## YScAlN₃ (P3m1, No. 156), uniaxially strained by +0.8% along [11̄00]
SCAN0 results
computed min. direct gap: 3.645 eV

## AlN (Fm3̄m, No. 225)
HSE06 results
computed min. direct gap: 7.311 eV
observed: AlN (F-43m): smallest direct gap 5.93 eV (film, spectroscopic ellipsometry)

## Rb₃SbSe₄ (I4̄3m, No. 217)
GW (G₀W₀@PBE) results
computed min. direct gap: 3.381 eV

## AgMn2InTe4 (I-42m), -0.75% biaxial strain in the (001) plane
DD-RSH-CAM results
computed min. direct gap: 2.135 eV
maximum atom-resolved spin moment: 4.721 μ_B

## GaAl₂P₂As (P3m1, No. 156), uniaxially strained by +1% along [112̄0]
HSE06 results
computed min. direct gap: 2.439 eV

## InAl3N4 (P3m1), on the lattice of GaAl3N4
DSH results
computed min. direct gap: 3.444 eV

## NaLiSc₂Se₄ (I4̄, No. 82)
HSE06 results
computed min. direct gap: 3.673 eV

## Pb₃Sn₂S₂Se₃ (R3m, No. 160), -0.5% (112̄0) biaxial strain
HISS+SOC results
computed min. direct gap: 0.543 eV
energy difference ΔE with respect to the unstrained lattice: 0.245 meV per atom
mean biaxial stress (tension positive): -0.304 GPa

## InAl₃P₃As (R3m, No. 160)
SCAN0 results
computed min. direct gap: 3.627 eV

## MgZn2In2Se6 (P1)
HSE06 results
computed min. direct gap: 1.936 eV

## Li₄AgNI₂ (Immm, No. 71)
PBEsol results
computed min. direct gap: 1.492 eV

## ZrGeO₄ (Cmmm, No. 65), pressurized to 6 GPa
HSE06 results
computed min. direct gap: 3.238 eV

## AlB2N3 (Cm), at 2.5 GPa
r2SCAN+rVV10 results
computed min. direct gap: 3.865 eV

## MgLuNO (Pmc2₁, No. 26), in the unit cell of MgLaNO
DD-r2SCANH results
computed min. direct gap: 3.543 eV

## ordered AlP₀.₅Sb₀.₅ (Pmc2₁, No. 26)
SCAN results
computed min. direct gap: 1.156 eV

## Li3TaO4 (C2/m), -2% biaxial strain in the (001) plane
HSE06 results
computed min. direct gap: 3.658 eV
observed: unstrained Li3TaO4 (alloy, Fm-3m): smallest direct gap 4.95 eV (diffuse reflectance)

## BaYCuSe3 (Cmcm), -3% biaxial strain in the (001) plane
LDA+U results
computed min. direct gap: 1.212 eV

## BeAg₂TiSe₄ (I4̄, No. 82), pressurized to 2 GPa
CAM-B3LYP results
computed min. direct gap: 5.123 eV

## ordered SnS₁.₅Te₀.₅ (P3̄m1, No. 164), -0.5% (0001) biaxial strain
HSE06+D3(BJ) results
computed min. direct gap: 1.218 eV
energy difference ΔE with respect to the unstrained lattice: 0.535 meV per atom
mean biaxial stress (tension positive): -0.722 GPa

## YSi₂TaO₈ (I4̄m2, No. 119)
GW (G₀W₀@r2SCAN) results
computed min. direct gap: 5.694 eV

## CdMgZn₂Te₄ (I4̄, No. 82)
r2SCAN-L results
computed min. direct gap: 1.723 eV

## CuAlTe2 (I-42d), -3% biaxial strain in the (100) plane
HSE06 results
computed min. direct gap: 2.170 eV
energy difference ΔE with respect to the unstrained lattice: 11.94 meV per atom
mean biaxial stress (tension positive): -2.371 GPa
observed: unstrained CuAlTe2 (I-42d): band gap 2.18 eV (single crystal, 80 K, absorption edge from transmission and reflection)

## stannite Cu₂ZnGeS₄, under biaxial strain of -1.5% in the (001) plane, other dimensions fixed
M05-2X results
computed min. direct gap: 4.604 eV
observed: unstrained Cu2ZnGeS4 (stannite, I-42m): band gap 2.25 eV (300 K, direct)

## In₂C₃N₆ (C2/m, No. 12), uniaxially strained by -3% along [100]
GW (G₀W₀@r2SCAN) results
computed min. direct gap: 3.479 eV